First-principles data

We ran PBEsol+D3(BJ) on In3GaAl2As6 (space group No. 115) (remark: doubtful: it includes the strain energy of another functional's geometry) and found that its formation enthalpy is -0.21 eV per atom.
We ran TM on InSb (space group No. 87) (remark: doubtful: it includes the strain energy of another functional's geometry) and found that its formation enthalpy is 0.02 eV per atom. When InSb (F-43m) is measured, the formation enthalpy is -30.5 kJ/mol.